At the PET-OMat-S (machine-learned potential) level, NbMoGe₄ in #123 shows a polycrystalline shear modulus in the Voigt-Reuss-Hill approximation of 105.7 GPa, a polycrystalline Young's modulus (Hill) of 252.9 GPa, an elastic stiffness coefficient c11 of 234.0 GPa, an elastic stiffness coefficient c12 of 116.4 GPa, an elastic stiffness coefficient c13 of 64.97 GPa and an elastic stiffness coefficient c33 of 288.7 GPa.

At the PBEsol level, Ca₄SO₃ in #221 shows a bulk modulus B of 89 GPa.

According to r2SCAN, B1 NbC has a volume per atom of 11.3 A^3/atom. In experiments on it, the volume is 11.16 Å³/atom (diffraction).

According to PET-MAD-S 1.6 (machine-learned potential), RhIrAgCu in #156 (remark: without LO-TO splitting) has an ω_max(Γ) of 235 cm^-1.

According to PBEsol, InAlP2 in P3m1 (-4.5% biaxial strain in the (0001) plane) has a volume per atom of 21.3 A^3/atom.

At the PBEsol level, ordered Ta₀.₅Nb₀.₅Si in #187 shows a lowest optical phonon frequency at Γ (imaginary shown as negative) of 84.25 cm^-1.

At the GW (G₀W₀@PBE) level, wurtzite BN (strained +1.5% in shear between [11̄00] and [0001]) shows a calculated smallest direct gap of 10.24 eV. As measured, BN (hexagonal (layered), P63/mmc) has a smallest direct gap of 6.42 eV (film, 300 K, photocurrent excitation spectroscopy).

According to r2SCAN, Au in Fm-3m has an elastic stiffness coefficient c44 of 25.95 GPa, an orientationally averaged unscreened plasma frequency of 9.141 eV, a product of resistivity and electron mean free path, averaged over directions of 8.510 10⁻¹⁶ Ω m², a Poisson's ratio (Hill) of 0.443, an aggregate compressional wave velocity V_P of 3.096 km s⁻¹ and a transverse sound velocity v_t of the polycrystalline aggregate of 0.988 km s⁻¹. Measurements on it find a C44 of 42 GPa (cubic, single crystal, 296.5 K), a plasma energy of 9 eV, a Poisson's ratio of 0.42 (hard drawn), a longitudinal speed of sound of 3280 m/s and a transverse speed of sound of 1.2 km/s (approximate).

According to PBEsol on HSE06 bands + spin-orbit coupling, rutile-type SiO₂ has an isotropic average of the electron mobility at T = 300 K of 375.7 cm²/(V s), an electron mobility in the ab plane at 300 K of 342.8 cm²/(V s), an electron mobility (∥ c, 300 K) of 441.4 cm²/(V s), an electron mobility μ_e in the loading direction at T = 300 K of 342.8 cm²/(V s) and a mean transverse electron mobility (⊥ to the loading axis, 300 K) of 392.1 cm²/(V s). Measurements on SiO2 (amorphous) find an electron mobility of 20 cm²/(V s) (300 K, lattice mobility). Measurements on SiO2 (phase not stated) find an electron mobility of 20 cm²/(V s) (300 K).

At the GW (G₀W₀@PBE) level, rock-salt LiBr (at a pressure of 5 GPa) shows a calculated energy band gap of 7.71 eV. Experiment gives LiBr (rock salt, Fm-3m) at ambient pressure a band gap of 7.6 eV (mostly low-temperature values).

At the LDA level, ordered LaAs₀.₂₅P₀.₇₅ in #221 shows a bulk modulus B of 80 GPa.

At the PET-OMAD-S (machine-learned potential) level, WZ InAs (remark: without LO-TO splitting) shows an ω_max(Γ) of 210 cm^-1. In the lab, InAs (P63mc) shows a highest zone-centre phonon of 217.2 cm⁻¹ (nanostructure, 78 K, Raman scattering).

According to vdW-DF2, famatinite Cu₃SbS₄ in #121 (strained +0.75% in shear between [110] and [001]) has a density of states N(E) averaged over approximately E_F ± 0.2 eV of 0.521 states/eV per atom, a strain energy of 0.079 meV/atom and a τ of 0.158 GPa.

According to PBEsol, TiP-type ZrAs in #194 (+2% biaxial strain parallel to (0001), zero out-of-plane strain) has a density of states N(E) averaged over approximately E_F ± 0.2 eV of 0.332 states/eV per atom, a strain energy of 13.13 meV/atom and an average in-plane normal stress (+ tensile, − compressive) of 5.033 GPa.

At the PBEsol level, CsCl-type YZn (uniaxially strained by -3% along [001]) shows a lowest optical phonon frequency at Γ (imaginary shown as negative) of 148.6 cm^-1.

According to rev-vdW-DF2, CsCl-type TiOs has a Poisson's ratio (Hill) of 0.270, an aggregate compressional wave velocity V_P of 5.718 km s⁻¹, a transverse sound velocity v_t of the polycrystalline aggregate of 3.211 km s⁻¹ and a Debye temperature derived from elastic moduli of 434.9 K.